Computed values

DD-r²SCANH gives Co substituting for Ag in Ag₃NO₃Se in R3c, rhombohedral (substitution level 1/12) (remark: doubtful: the moment doesn't fit the electron count, so bands are partly filled on this k-mesh) a theoretical widest gap near the Fermi level of 1.329 eV, a theoretical gap between filled and empty levels of 0.000 eV, a net spin moment of the cell of 2.75 μB and a largest spin moment on one atom of 2.614 μB.
HISS gives Ir2Pt2Ni3 in C2/m a net moment of 0.66 μB per atom.
DFT-PBEsol gives the (001) surface of Au4Cu4Sn in I4/m (6.5 Å film) a work function of 4.77 eV.
DFT-r2SCAN gives Hf substituting for Ti (site 2 of 3) in Ti₃TaAl₂C₂ in P3m1, trigonal (substitution level 1/12) a substitution energy of 0.26 eV.
DFT-PBEsol predicts that O substituting for N (next to 3 Mg and 3 Mo) in MgZnMo₂N₄ in P3̄m1, trigonal (substitution level 1/16) has a substitution energy of -1.00 eV.
DFT-r2SCAN predicts that Sc substituting for Ta in monoclinic LaTaO4 in P21/c (1 in 4) has a lattice constant a of 7.609 Å, a lattice constant b of 5.615 Å, a lattice constant c of 7.907 Å, a mean distance from the doped site to its 6 nearest neighbours of 2.103 Å and a change in volume per atom of 1.436 %.
DFT-r2SCAN predicts that In substituting for Pd (site 1 of 5) in NbPd₁₄Zn in P4/mmm, tetragonal (substitution level 1/28) (remark: doubtful: the average over energy may be far from the value at the Fermi level itself, and can even change the other way) has a density of states within about 0.4 eV of the Fermi level of 0.876 states/eV per atom.
r²SCAN+SOC gives BaRhCu₂(112̄0) in R3̄m, rhombohedral (8.5 Å thick) a theoretical band gap of 0.00 eV.
DFT-PBEsol predicts that a (100) film of BaMgAsF (about 11 Å thick (on the ordered crystal's own axes), with Sb for the outermost As) has a theoretical band gap of 0.67 eV.
DFT-HSE06 gives a neutral In vacancy in Sr₂AuIn₆ in P3̄, trigonal (periodic cell with 27 atoms) a density of states within about 0.4 eV of the Fermi level of 0.406 states/eV per atom.
DFT-HSE06 predicts that Bi substituting for Se in Ag₂InBSe₄ in I4̄, tetragonal (substitution level 1/16) (remark: doubtful: differences from other cells or methods may come from unequal k-meshes, smearings or other settings) has a largest spin moment on one atom of 0.176 μB.
DFT-PBEsol gives ScHf₂N₃ in P3̄m1, trigonal an energy of formation of -2.00 eV per atom.
DFT-r2SCAN gives InAl₅N₃As₃ in Cm, monoclinic a lattice constant a of 13.32 Å, a lattice constant b of 3.628 Å and a lattice constant c of 8.568 Å.
In the lab, bulk BiGaTeO6 (P312) shows a band gap of 3.49 eV (298 K, UV-vis diffuse reflectance). DFT-HSE06 gives the (11-20) surface of BiGaTeO6 in P312 (10.4 Å film) a theoretical smallest direct gap of 3.711 eV.
DFT-PBEsol predicts that a slab cut parallel to the (100) plane of YAu (t ≈ 11 Å, outermost Au atoms replaced with Co) has a density of states within about 0.2 eV of the Fermi level of 0.779 states/eV per atom, a spin polarisation near the Fermi level of -7.64 % and a largest spin moment on one atom of 1.103 μB.
DFT-HSE06 predicts that B substituting for C in La₂Ru₂CGe₂ in C2/m, monoclinic (substitution level 1/4) has a substitution energy of -0.34 eV.
optB88-vdW predicts that a 2D form of nickel phosphorus triselenide in R3̄, rhombohedral (1 monolayer) (remark: not the ground state) has a work function of 4.98 eV.
DFT-HSE06 predicts that Ge substituting for P (site 3 of 4) in In₄Al₃P₄As₃ in Cm, monoclinic (substitution level 1/12) (remark: doubtful: it includes the strain energy of another functional's geometry) has a substitution energy of 2.10 eV.
PET-OMAD-S (machine-learned potential) predicts that IrRh₂Pt(110) in P4/mmm, tetragonal (3.8 Å thick) has a surface energy of 2.59 J/m².
rev-vdW-DF2 gives neutral Ti on the Sb site (next to 2 Pt and 8 Ti) in Ti₁₀PtSb₅ in I422, tetragonal (periodic cell with 32 atoms) a density of states within about 0.4 eV of the Fermi level of 1.025 states/eV per atom.
PET-OMat-S (machine-learned potential) predicts that Y₆Al₂C in Fm3̄m, cubic has a shear modulus (Hill average) of 42.70 GPa, a Young's modulus (Hill average) of 102.5 GPa, an elastic constant C11 of 106.3 GPa, an elastic constant C12 of 32.09 GPa, an elastic constant C44 of 46.90 GPa and a Poisson's ratio (Hill average) of 0.200.
DFT-PBEsol gives NbV₂C₂ in R3̄m, rhombohedral a lowest optical phonon at the zone centre (negative if imaginary) of 171.9 cm⁻¹.
DFT-r2SCAN gives Cs₂CdGeS₂O₂ in C2, monoclinic a volume of 26.0 Å³ per atom.
DFT-PBEsol gives Mo3GeSi5 in Imm2 a bulk modulus of 212 GPa.